formula	space group	method	volume per atom [A^3/atom]	observed
KMnHTe	Cmcm	r2SCAN+rVV10	25	-
LiGe	Cmcm	DFT (PBEsol)	17	LiGe (I41/a): volume 17.23 Å³/atom (293 K, diffraction)
Lu2PtC	Cmcm	r2SCAN+rVV10	17	-
BiBO3	R-3c	r2SCAN+rVV10	13	BiBO3 (P21/c): volume 13.07 Å³/atom (diffraction)
KBiNb₄O₄F₁₆	Pnn2	r2SCANh	17	-
YInO3	R-3	HSE06+D3	13	YInO3 (P63cm): volume 13.86 Å³/atom (diffraction)
La₂Mn₃Cu₉P₇	P6̄	r2SCAN meta-GGA	15	volume 14.97 Å³/atom (173 K, diffraction)
SnS2	R-3m	r2SCAN+rVV10	23	-